{"formula": "Co20Al3B6", "sg": "Fm-3m, no. 225", "case": "Br_{B} center, 1 in every 6 substituted", "xc": "optB88-vdW", "remark": "doubtful", "net magnetic moment of the simulation cell (spin only) [μ_B]": 16.09}
{"formula": "VCoNi2Si5 (010)", "sg": "Imm2, no. 44", "case": "7.6 Å thick film", "xc": "SevenNet-l3i5 (machine-learned potential)", "surface energy γ [J/m^2]": 1.6}
{"formula": "Mg6CdZnO8", "sg": "Cmmm, no. 65", "case": "V_{O}⁰ center (next to 2 Cd, 2 Mg and 2 Zn), 32-atom supercell", "xc": "DFT (PBEsol)", "computed largest eigenvalue gap in the neighborhood of the Fermi level [eV]": 1.397, "computed electronic gap between occupied and empty levels [eV]": 1.397}
{"formula": "CoNi2Ga3", "sg": "P4/mmm, no. 123", "xc": "optPBE-vdW", "density of states N(E) averaged over approximately E_F ± 0.2 eV [states/eV per atom]": 0.529}
{"formula": "NaCu3ZrTeSeS2", "sg": "Cm", "xc": "DFT (PBEsol)", "electron band mass [mₑ]": 0.37}
{"formula": "In4PAs3 (10-10)", "sg": "R-3m, no. 166", "case": "5.7 Å thick film", "xc": "DFT-LDA", "computed energy band gap [eV]": 0.0}
{"formula": "Hf2TiAl3", "sg": "P63/mmc", "case": "(10-10) surface, 4.6 Å film", "xc": "DFT (PBEsol)", "vacuum work function [eV]": 4.0}
{"formula": "SnTeS4", "case": "Te_{S}⁰ center (next to 1 Sn and 2 Te) in a sheet, 36-atom supercell", "xc": "HSE06 hybrid DFT", "computed largest eigenvalue gap in the neighborhood of the Fermi level [eV]": 1.403, "computed electronic gap between occupied and empty levels [eV]": 1.403}
{"formula": "SiC", "sg": "Cm, no. 8", "xc": "SevenNet-0 (machine-learned potential)", "V/N [Å³ per atom]": 11, "experiment": "SiC (R3m): volume 10.35 Å³/atom (diffraction)"}
{"formula": "Ce2YCd9", "sg": "Immm, no. 71", "xc": "r2SCAN meta-GGA", "net spin moment [μB/atom]": 0.2}
{"formula": "In2SnS", "sg": "I-42d, no. 122", "case": "Sb_{Sn} center, 1 in every 8 substituted", "xc": "r²SCAN+D3(BJ)+SOC", "remark": "doubtful: it includes the strain energy of another functional's geometry", "substitutional energy [eV]": 0.1}
{"formula": "NbRuCo (10-10)", "sg": "P6_3/mmc, no. 194", "case": "14.5 Å thick film", "xc": "DFT (PBEsol)", "vacuum work function [eV]": 4.0}
{"formula": "ScFe2SnO6", "sg": "R3, no. 146", "case": "Sb_{Sn} center, 1 in every 4 substituted", "xc": "DFT (PBEsol)", "substitutional energy [eV]": 1.0}
{"formula": "ThZr2O6", "sg": "C2/m", "xc": "r2SCAN meta-GGA", "remark": "doubtful", "harmonic mean of the directional hole effective masses [mₑ]": 1.286}
{"formula": "ScAgHfS4", "sg": "Imma", "xc": "r2SCAN meta-GGA", "formation energy [eV per atom]": -1.6}
{"formula": "TaNbO5", "sg": "P2/m, no. 10", "case": "Ta_{Nb}⁰ center, vs. pure elements, 28 atoms/cell", "xc": "DFT (PBEsol)", "remark": "doubtful: the cell isn't fully relaxed", "formation energy E_f [eV]": -0.7}
{"formula": "Nb4Pt5Sn5", "sg": "I-4, no. 82", "case": "V_{Pt}⁰ center (8-fold site), 28-atom supercell", "xc": "HSE06 hybrid DFT", "computed largest eigenvalue gap in the neighborhood of the Fermi level [eV]": 0.865, "computed electronic gap between occupied and empty levels [eV]": 0.865}
{"formula": "CoSb2F12", "sg": "P-1, no. 2", "case": "two-dimensional crystal, 2-layer-thick film", "xc": "PBEsol+DMFT", "maximum dynamically screened moment of a d shell in the paramagnetic state [μ_B]": 2.929, "maximum instantaneous local moment of a d shell [μ_B]": 2.942}
{"formula": "Sn4S3Se4Te", "sg": "Pm", "case": "neutral S-on-Se antisite (site 2 of 4), 24-atom cell, from the pure elements", "xc": "r²SCAN+D3(BJ)", "formation energy E_f [eV]": -0.2}
{"formula": "Zr2PdPtIn4", "sg": "P4/mmm", "xc": "HSE06 hybrid DFT", "computed energy band gap [eV]": 0.0}
{"formula": "BiInSb2Te6", "sg": "Pm, no. 6", "case": "two-dimensional crystal, 1-layer", "xc": "r²SCAN+rVV10", "remark": "doubtful", "electron affinity [eV]": 4.8}
{"formula": "AsNbO4", "sg": "Pc, no. 7", "xc": "HSE06 hybrid DFT", "lattice parameter a [Å]": 5.103, "b [Å]": 5.488, "c-axis lattice parameter [Å]": 5.682}
{"formula": "La4PdPSeS", "sg": "P2/m, no. 10", "xc": "HSE06 hybrid DFT", "density of states N(E) averaged over approximately E_F ± 0.4 eV [states/eV per atom]": 0.470, "G_Hill [GPa]": 34.55, "VRH Young's modulus [GPa]": 89.48, "ω_max(Γ) of the simulation cell [cm-1]": 270.5, "formation energy referenced to the P2/m phases of La4PdPS2 and La4PdPSe2 [meV atom⁻¹]": -0.016, "Poisson's ratio from the Hill-averaged bulk and shear moduli": 0.295}
{"formula": "Nb2Fe (100)", "sg": "I4/mcm, no. 140", "case": "12.0 Å thick film", "xc": "DFT-LDA", "vacuum work function [eV]": 3.6}